Formula & Symmetry & System & Functional & Calculated smallest direct gap [eV] & experimental value \\
\hline
ilmenite-type magnesium metagermanate & - & -1.5% [1$\bar{1}$00] uniaxial strain & DD-RSH-CAM & 7.953 & unstrained MgGeO3 (Pbca): optical gap 5.68 eV (polycrystal, 295 K, diffuse reflectance) \\
ZnGaAlS$_4$ & #82 & +2.4% equibiaxial strain in (001) & HSE06@PBE & 3.838 & - \\
NaAlSe$_2$ & #122 & -0.8% [110] uniaxial strain & DD-PBE0 & 4.269 & - \\
C$_9$H$_5$N & #2 & P = 1 GPa & B3LYP & 4.265 & - \\
LiF5 & I41/amd & - & PBE0 & 2.603 & - \\
BaCa$_4$Bi$_2$O$_2$ & #25 & - & HSE & 0.931 & - \\
PbMgZnSe3 & P3m1 & - & LDA & 1.351 & - \\
RbAg$_2$PS$_4$ & #121 & using the KAg$_2$PS$_4$ cell parameters & HSE06@PBE & 2.715 & - \\